Task: estimate the vdW-DF result for trigonal CsKRb2Te2 in P-3m1, No. 164.
Answer: formation energy -1.2 eV per atom

Q: What does PBE0 give for chalcopyrite CuInSe2 in I-42d, No. 122?
A: The volume is 25 Å³ per atom.
Measurements on it find a volume of 24.30 Å³/atom (293 K, diffraction).

Task: estimate the HISS result for rhombohedral K2BaMoWO8 in R3m, No. 160.
Answer: volume 17 Å³ per atom

Q: What does OFR2 give for orthorhombic La3Ti3Al2C2 in Fmmm, No. 69 (remark: doubtful: the cell and its end members may not have kept one structure)?
A: The energy of mixing from Ti3AlC and La3AlC in the Pm-3m structure is 253.2 meV/atom.

Task: estimate the r2SCAN meta-GGA result for monoclinic FeCoNi3 in Cm, No. 8.
Answer: lattice constant a 4.289 Å, lattice constant b 2.473 Å, lattice constant c 10.29 Å, density 8.943 g/cm³, mean distance to the nearest neighbour 2.468 Å and mean distance from Fe to its 12 nearest neighbours 2.488 Å

Q: What does DFT (PBEsol) give for TaPt in P4/mmm?
A: The elastic constant C13 is 193.7 GPa, the elastic constant C33 is 466.5 GPa, the elastic constant C44 is 169.8 GPa, the Poisson's ratio (Hill average) is 0.295, the longitudinal speed of sound in a polycrystal is 4.772 km/s and the transverse speed of sound in a polycrystal is 2.575 km/s.

Task: estimate the r2SCAN meta-GGA result for tetragonal BaRu2SiP in I4mm, No. 107.
Answer: density 6.560 g/cm³, mean distance to the nearest neighbour 2.548 Å, lattice constant a 4.156 Å, lattice constant c 11.68 Å and mean distance from the Ba site to its 22 nearest neighbours 3.687 Å

Task: estimate the DFT (PBEsol) result for Ru3Cu2Al5 in P2/m.
Answer: volume 13 Å³ per atom

Q: What does r2SCAN meta-GGA give for hexagonal LiZrNO in P-6m2, No. 187 (remark: doubtful: two programs disagree under PBEsol)?
A: The mean lattice thermal conductivity at 300 K is 26.20 W/(m K), the lattice thermal conductivity across the c axis at 300 K is 20.28 W/(m K), the lattice thermal conductivity along the c axis at 300 K is 38.03 W/(m K) and the mean lattice thermal conductivity at 300 K with a single isotope of each element is 26.86 W/(m K).

Task: estimate the G0W0+BSE result for Mg2ZnO3 in Immm.
Answer: refractive index at 589 nm with excitons 1.879

Q: What does WC give for rhombohedral Pd2CuSn4 in R-3m, No. 166 (+5.4% [0001]/[1-100] shear strain)?
A: The density of states within about 0.2 eV of the Fermi level is 0.379 states/eV per atom, the energy relative to the unstrained cell is 7.408 meV/atom and the shear stress is 2.095 GPa.

Task: estimate the HSE06 hybrid DFT result for trigonal BaNiBiO6 in P312, No. 149.
Answer: magnetic moment 0.1 μB per atom

Task: estimate the r2SCAN meta-GGA result for rhombohedral TaWMoAs3 in R3, No. 146.
Answer: volume 17 Å³ per atom

Q: What does r²SCAN+D3(BJ) give for triclinic Hg6SeS5 in P1, No. 1?
A: The mean distance from S to its 2 nearest neighbours is 2.384 Å.

Task: estimate the WC result for orthorhombic VGa in Cmcm, No. 63 (same cell size and shape as TaGa).
Answer: theoretical band gap 0.0 eV
Experimentally, unstrained VGa (phase not stated) has a band gap of 0 eV (a metal, no gap).

Task: estimate the DFT-LDA result for rhombohedral GaAl3SbAs3 in R3m, No. 160.
Answer: volume 24 Å³ per atom